First-principles data

CrHfNSe2 [P-3m1] by r2SCAN+rVV10 → computed smallest valence-to-conduction band separation at the same k-point 1.45 eV
InVO4 (indium vanadate) [#11] by r2SCAN → computed smallest valence-to-conduction band separation at the same k-point 2.29 eV
Sr2RhO5 [#14] by HSE06 → computed smallest valence-to-conduction band separation at the same k-point 1.61 eV
Li8Mn3Si4O15 [#8] by HSE06 → computed smallest valence-to-conduction band separation at the same k-point 2.72 eV, crystal density 2.98 g/cm^3, energy above the lowest-energy combination of other phases 47 meV/atom
GeV2Se5 [#12] by r2SCAN+rVV10 → computed smallest valence-to-conduction band separation at the same k-point 0.20 eV
Zn2Ta2O7 [#2] by HSE06 → computed smallest valence-to-conduction band separation at the same k-point 5.15 eV, computed Eg^SOC 4.91 eV
aragonite-type strontium carbonate by HSE06 → computed smallest valence-to-conduction band separation at the same k-point 6.46 eV, computed Eg^SOC 6.44 eV
LaCo2F7 [#62] by r2SCAN+U → computed smallest valence-to-conduction band separation at the same k-point 4.05 eV
Tl2Te (thallium(I) telluride) [#194] by r2SCAN+rVV10 → computed smallest valence-to-conduction band separation at the same k-point 0.72 eV
ZnHfO3 [#7] by r2SCAN → computed smallest valence-to-conduction band separation at the same k-point 3.78 eV
Bi2O3 (bismuth oxide) [#77] by r2SCAN → computed smallest valence-to-conduction band separation at the same k-point 3.46 eV [measured: Bi2O3 (β, tetragonal, P-421c): band gap 2.58 eV]
Sn2WO7 [#4] by r2SCAN+rVV10 → computed smallest valence-to-conduction band separation at the same k-point 2.93 eV
TaOI2Cl [#12] by HSE06 → computed smallest valence-to-conduction band separation at the same k-point 2.22 eV
brownmillerite-type dicalcium aluminate by HSE06 → computed smallest valence-to-conduction band separation at the same k-point 5.30 eV
B6As (boron subarsenide) [#53] by HSE06 → computed smallest valence-to-conduction band separation at the same k-point 1.79 eV [measured: B6As (R-3m): smallest direct gap 3.46 eV (film, room-temperature spectroscopic ellipsometry)]
Mo2O2BrCl5 [#7] by r2SCAN+U+rVV10 → computed smallest valence-to-conduction band separation at the same k-point 1.05 eV
Sr2YIn3Ge2O12 [#142], spin polarization neglected by r2SCAN → computed smallest valence-to-conduction band separation at the same k-point 3.08 eV
Be3Te8SeO16F12 [P1] by HSE06+D3 → computed smallest valence-to-conduction band separation at the same k-point 4.31 eV, crystal density 4.69 g/cm^3, energy above the lowest-energy combination of other phases 67 meV/atom
FeAl3N4 [#156] by HSE06 → computed smallest valence-to-conduction band separation at the same k-point 2.91 eV
In2AlAs3 [#36] by r2SCAN+rVV10 → computed smallest valence-to-conduction band separation at the same k-point 0.96 eV
PtSO4 (platinum(II) sulfate) [#229] by HSE06 → computed smallest valence-to-conduction band separation at the same k-point 2.45 eV, computed Eg^SOC 2.48 eV
Na4UO2(CO3)3 (sodium uranyl tricarbonate) [#9] by HSE06 → computed smallest valence-to-conduction band separation at the same k-point 4.41 eV, crystal density 3.69 g/cm^3, energy above the lowest-energy combination of other phases -53 meV/atom [measured: Na4UO2(CO3)3 (čejkaite): density 3.766 g/cm³ (X-ray density)]
Ba3Sb2O8 [R-3m] by HSE06 → computed smallest valence-to-conduction band separation at the same k-point 4.72 eV, crystal density 5.68 g/cm^3, energy above the lowest-energy combination of other phases 62 meV/atom
CsTe3I [#4] by r2SCAN → computed smallest valence-to-conduction band separation at the same k-point 1.18 eV
Cu2OF2 [#15] by HSE06 → computed smallest valence-to-conduction band separation at the same k-point 3.98 eV
BaCa2MnPHF4 [R3m] by HSE06 → computed smallest valence-to-conduction band separation at the same k-point 2.74 eV, crystal density 3.73 g/cm^3, energy above the lowest-energy combination of other phases 84 meV/atom
Cs4RbAu5 [#87] by HSE06 → computed smallest valence-to-conduction band separation at the same k-point 2.52 eV, computed Eg^SOC 2.48 eV
CaCu2O3 [C2/c] by r2SCAN → computed smallest valence-to-conduction band separation at the same k-point 0.90 eV
cubic cobalt(II) oxide [#225] by r2SCAN+U → computed smallest valence-to-conduction band separation at the same k-point 3.13 eV
Ba3Sr6La6Al6Re4O35 [#71] by HSE06 → computed smallest valence-to-conduction band separation at the same k-point 2.83 eV
CsNa5Te3 [#136] by HSEsol → computed smallest valence-to-conduction band separation at the same k-point 2.30 eV, computed Eg^SOC 2.07 eV, crystal density 3.15 g/cm^3, energy above the lowest-energy combination of other phases 99 meV/atom
Cs3Ag2AuBi2 [#12] by HSEsol → computed smallest valence-to-conduction band separation at the same k-point 1.72 eV, computed Eg^SOC 1.29 eV, crystal density 6.85 g/cm^3, energy above the lowest-energy combination of other phases 3 meV/atom